DFT results

1. C22F14 (perfluoropentacene) in P21/c, no. 14, ε_biax = -3% in the (010) plane, all other strains zero: rVV10 electron band mass 1.66 m_0
2. CS14 in R-3m, no. 166, at p = 1.5 GPa: r²SCAN+D3(BJ)-ATM volume per atom 23 Å3/atom [experiment: CS14 (R-3m) at ambient pressure: volume 25.30 Å³/atom (diffraction)]
3. CuCo2Ti3 in P4/mmm, no. 123: LDA volume per atom 13 Å3/atom
4. Bi2Rb6SC4O16 in Fd-3, no. 203: PBEsol (remark: without LO-TO splitting) highest phonon wavenumber at q = 0 (without LO–TO splitting) 1329 cm^-1